{"compound": "Ba3Cr2O8", "space_group": "R-3m", "method": "r2SCAN meta-GGA", "Cr spin moment [Bohr magnetons]": 0.74}
{"compound": "monoclinic As2Te3", "observed": "formation enthalpy -0.0781 eV/atom (298 K)", "method": "vdW-DF3-opt2", "formation energy from the elements [eV/atom]": -0.01}
{"compound": "antifluorite K2Se", "space_group": "Fm-3m", "method": "HSE06+D3", "calculated E_g^dir [eV]": 3.36}
{"compound": "YBCO (Ba2YCu3O7)", "observed": "a = 3.814, b = 3.881, c = 11.639 Å (diffraction, on the paper's own axes)", "method": "revPBE+D3", "lattice parameter a [Å]": 3.806, "b [Å]": 3.903, "cell length c [Å]": 11.611}
{"compound": "fcc Pb", "observed": "volume 30.33 Å³/atom (diffraction)", "method": "PBEsol, at 300 K with vibrations, on the crystal relaxed again in that", "volume [Å3/atom]": 30.7}
{"compound": "spinel MnCr2S4", "space_group": "Fd-3m", "observed": "ordered moment 4.7 μB (for Mn, at 4.2 K, by neutron diffraction), ordered moment 3 μB (powder, for Cr, 4.2 K, neutron diffraction)", "method": "rVV10", "Mn spin moment [Bohr magnetons]": 3.81, "Cr spin moment [Bohr magnetons]": 2.50}
{"compound": "D019 InSc3", "observed": "Debye temperature 343 K (from elastic constants, sound velocity)", "method": "r2SCAN+rVV10", "longitudinal sound velocity [km s⁻¹]": 5.31, "shear wave velocity [km s⁻¹]": 3.12, "θ_Debye [K]": 362}
{"compound": "Heusler GaVNi2", "observed": "a = 5.806 Å (diffraction)", "method": "r2SCAN+D4", "lattice parameter a [Å]": 5.724}
{"compound": "CaC2-type KO2", "observed": "a = 4.033, c = 6.699 Å (tetragonal CaC2 type, 298 K)", "method": "DFT (PBE)", "lattice parameter a [Å]": 3.964, "cell length c [Å]": 6.764}
{"compound": "zinc-blende BeS", "observed": "cohesive energy 200 kcal/mol (four-coordinate structure)", "method": "r2SCAN meta-GGA", "binding energy per atom relative to free atoms [eV/atom]": 4.60}
{"compound": "CsCl-type AuCs", "space_group": "Pm-3m", "method": "r2SCAN+D4", "formation energy from the elements [eV/atom]": -0.32}
{"compound": "vuorelainenite (V2MnO4)", "method": "optB88-vdW", "bulk elastic modulus [GPa]": 176}
{"compound": "orthorhombic GaLaO3", "space_group": "Pnma", "observed": "a = 5.49, b = 7.771, c = 5.523 Å (diffraction, on the paper's own axes)", "method": "rev-vdW-DF2", "lattice parameter a [Å]": 5.535, "b [Å]": 7.827, "cell length c [Å]": 5.538}
{"compound": "Ir3Ge7-type Mo3Sb7", "method": "LAK", "Mo spin moment [Bohr magnetons]": 0.50}
{"compound": "half-Heusler MnPtSn", "space_group": "F-43m", "method": "r2SCANh", "formation energy from the elements [eV/atom]": -0.62}
{"compound": "Nb2MnO6", "space_group": "Pbcn", "system": "on the r2SCAN+rVV10 structure", "method": "HSE06 hybrid DFT", "remark": "on the structure from r²SCAN+rVV10, of the electrons alone, at long wavelengths", "refraction index": 2.24, "optical birefringence": 0.103}
{"compound": "CdSb-type ZnAs", "observed": "a = 5.661, b = 7.277, c = 7.56 Å (100 K, diffraction, on the paper's own axes)", "method": "PBE0", "lattice parameter a [Å]": 5.669, "b [Å]": 7.296, "cell length c [Å]": 7.593}
{"compound": "L21 SnCuRh2", "method": "MACE-MPA-0 (a learned potential that was trained on PBE), at its own relaxed structure and not DFT's", "formation energy from the elements [eV/atom]": -0.36}
{"compound": "chalcopyrite GaAgSe2", "space_group": "I-42d", "observed": "C11 80.1 GPa (inelastic neutron scattering), C12 51.6 GPa (inelastic neutron scattering), C13 52.6 GPa (inelastic neutron scattering)", "method": "r2SCAN0", "G_iso [GPa]": 19.0, "effective isotropic Young modulus Y [GPa]": 51.4, "ν_iso": 0.356, "stiffness matrix element C11 [GPa]": 79.8, "stiffness matrix element C12 [GPa]": 50.5, "stiffness matrix element C13 [GPa]": 51.5}
{"compound": "BiCu3O8Se2Cl", "space_group": "Pmmn", "method": "r2SCANh", "Cu spin moment [Bohr magnetons]": 0.73}
{"compound": "KSb", "space_group": "P21/c", "observed": "formation enthalpy -82.42 kJ/mol (298.15 K, National Bureau of Standards selected value)", "method": "r2SCANh", "formation energy from the elements [eV/atom]": -0.59}
{"compound": "CaMgSi", "space_group": "Pnma", "observed": "band gap 0.26 eV (photoemission)", "method": "MS2", "calculated band gap [eV]": 0.17}
{"compound": "Rb2In2Te6O16", "space_group": "P-1", "method": "HSEsol", "calculated band gap [eV]": 4.30}
{"compound": "Ga5Y3O12", "space_group": "Ia-3d", "observed": "shear modulus 92 GPa (garnet, single crystal, average from measured elastic constants, Brillouin scattering), Young's modulus 235 GPa (garnet, single crystal, average from measured elastic constants, Brillouin scattering), Poisson's ratio 0.28 (garnet, single crystal, average from measured elastic constants, Brillouin scattering), C11 287 GPa (single crystal), C12 117 GPa (garnet)", "method": "r2SCANh", "G_iso [GPa]": 92.9, "effective isotropic Young modulus Y [GPa]": 238, "ν_iso": 0.280, "stiffness matrix element C11 [GPa]": 297, "stiffness matrix element C12 [GPa]": 122, "stiffness matrix element C13 [GPa]": 122}